DFT results

Q: What does DFT (PBE) give for orthorhombic O<sub>2</sub>Si (#20) (-2% biaxial strain parallel to (001))?
A: The energy relative to the unstrained structure is 2.550 meV/atom and the average of the two in-plane principal stresses (tension taken as positive) is -1.385 GPa.

Task: estimate the optB88-vdW result for L12 FeCu3 (Pm-3m) (remark: not the ground state).
Answer: lowest optical phonon frequency at Γ (imaginary shown as negative) 149.3 cm-1

Task: estimate the WC result for tetragonal CuInO<sub>2</sub> (#99) (at p = 6 GPa).
Answer: density of electronic states g(E) within roughly 0.2 eV on either side of the Fermi level 0.278 states/eV per atom and average Fermi velocity 5.903 10⁵ m/s

Q: What does DFT (r2SCAN) give for orthorhombic Cu<sub>3</sub>InO<sub>7</sub>Sr<sub>2</sub> (#47)?
A: The density of electronic states g(E) within roughly 0.4 eV on either side of the Fermi level is 0.208 states/eV per atom.

Task: estimate the DFT (PBEsol) result for a sheet of CdZnCl4 (+3.6% biaxial strain in its plane).
Answer: ionization potential 7.98 eV

Q: What does DFT (r2SCAN) give for Ge7Si (Cmm2) (+1% biaxial strain in the (001) plane)?
A: The V/N is 22.8 A^3/atom.

Q: What does LDA+U give for monoclinic CdCu<sub>2</sub>O<sub>4</sub>Sn (#12) (remark: doubtful: the gap is so narrow that the bands may be inverted)?
A: The conduction-band effective mass is 0.38 m₀.

Task: estimate the DFT (LDA) result for GeBiSbTe4 (R3m) (+2% biaxial strain in the (0001) plane, other dimensions held) (remark: doubtful).
Answer: density of electronic states g(E) within roughly 0.2 eV on either side of the Fermi level 0.184 states/eV per atom

Task: estimate the DFT (LDA) result for an atomically thin sheet of GaS (both in-plane lattice constants changed by +2.4%).
Answer: lowest optical phonon frequency at Γ (imaginary shown as negative) 67.97 cm-1

Task: estimate the PET-OMat-S (machine-learned potential) result for O<sub>2</sub>V(R) (remark: doubtful: it relaxed to a cell whose proportions differ from the given one's by over 8%).
Answer: lowest optical phonon frequency at Γ (imaginary shown as negative) 174.8 cm-1

Q: What does PBE+D3(BJ) give for trigonal S<sub>4</sub>SnV (#164) (-1% uniaxial deformation along [1-100]) (remark: doubtful)?
A: The density of electronic states g(E) within roughly 0.2 eV on either side of the Fermi level is 0.274 states/eV per atom and the spin polarization around the Fermi energy is 91.56 %.

Task: estimate the DFT (PBEsol) result for tetragonal O<sub>2</sub>Ru (#136).
Answer: V/N 10.2 A^3/atom
Experiment gives it a volume of 10.45 Å³/atom (diffraction).

Task: estimate the DFT (PBEsol) result for thortveitite-type Ge<sub>2</sub>In<sub>2</sub>O<sub>7</sub> (#12) (-2% uniaxial deformation along [010]).
Answer: V/N 12.9 A^3/atom
In experiments on unstrained Ge2In2O7 (C2/m), the volume is 12.54 Å³/atom (diffraction).

Q: What does PBE+D3(BJ) give for 2H-SSeW (+1% biaxial strain parallel to (0001))?
A: The V/N is 18.9 A^3/atom.

Q: What does DFT (LDA) give for zinc-blende Si<sub>0.5</sub>Ge<sub>0.5</sub> (+1% uniaxial deformation along [111])?
A: The V/N is 20.7 A^3/atom.

Q: What does MACE-MPA-0 (machine-learned potential) give for Bh-ordered CoPt (remark: without LO-TO splitting)?
A: The maximum zone-center phonon frequency (no LO-TO splitting) is 227 cm-1.

Q: What does vdW-DF-cx give for BTiN2Cl (I-4m2)?
A: The E<sub>form</sub> is -1.17 eV per atom.

Task: estimate the DFT (PBE) result for orthorhombic Bi<sub>2</sub>O<sub>6</sub>W (#64) (+1% uniaxial deformation along [001]).
Answer: calculated VBM–CBM gap 0.67 eV

Q: What does DFT (LDA) give for trigonal Pb<sub>2</sub>Pt (#157)?
A: The V/N is 24.3 A^3/atom.

Task: estimate the DFT (r2SCAN) result for orthorhombic HfO<sub>8</sub>TiZr<sub>2</sub> (#21) (+1.6% uniaxial deformation along [001]) (remark: without LO-TO splitting).
Answer: maximum zone-center phonon frequency (no LO-TO splitting) 814 cm-1

Q: What does DFT (PBE) give for monoclinic GeO<sub>2</sub> (#9) (remark: doubtful)?
A: The hole effective mass (harmonic mean over directions) is 4.934 m₀.

Q: What does revTPSS give for Pb2SSe (P4/nmm)?
A: The conduction-band effective mass is 0.13 m₀.

Q: What does DFT (LDA) give for tetragonal FeO<sub>3</sub>Sb (#99)?
A: The largest single-site spin moment (m<sub>max</sub>) is 3.327 Bohr magnetons.

Q: What does rev-vdW-DF2 give for orthorhombic AgInO (#28) (uniaxially strained by +1.6% along [010], zero transverse strain)?
A: The mean distance to the closest neighbouring atom is 2.151 Å, the shortest In–neighbor distance in the first coordination shell is 2.164 Å and the maximum distance from In to its first-shell neighbors is 2.181 Å.

Task: estimate the r2SCAN+rVV10 result for trigonal ordered WSe<sub>1.5</sub>Te<sub>0.5</sub> (#156) (remark: doubtful: it includes the strain energy of another functional's geometry).
Answer: E<sub>form</sub> -0.44 eV per atom

Q: What does PBE+D3(BJ) give for MgCdZnO3 (P3m1) (-1.5% uniaxial strain along [1-100])?
A: The calculated VBM–CBM gap is 0.92 eV.

Q: What does DFT (r2SCAN) give for rhombohedral Mg<sub>6</sub>O<sub>12</sub>STe (#148)?
A: The V/N is 10.3 A^3/atom.

Q: What does DFT (PBEsol) give for orthorhombic HfO<sub>8</sub>SiSn<sub>2</sub> (#65) (-1.5% biaxial strain parallel to (001))?
A: The V/N is 10.8 A^3/atom.

Task: estimate the PET-OMAD-S (machine-learned potential) result for Pt2Mo-type Ni<sub>2</sub>V (#71) (-0.5% biaxial strain parallel to (100)).
Answer: V/N 10.9 A^3/atom
As measured, unstrained Ni2V (Immm) has a volume of 11.57 Å³/atom (diffraction).

Q: What does DFT (PBE) give for trigonal InLiSeTe (#156)?
A: The unit cell dimension a is 4.116 Å, the lattice constant c is 6.801 Å, the density ρ is 5.464 g cm⁻³ and the mean distance to the closest neighbouring atom is 2.879 Å.

Q: What does DFT (PBE) give for an atomically thin sheet of MoReS<sub>4</sub>?
A: The work function is 4.51 eV.

Q: What does revTPSS give for SnSi5C3Ge3 (P3m1) (remark: doubtful: it includes the strain energy of another functional's geometry)?
A: The E<sub>form</sub> is 0.32 eV per atom.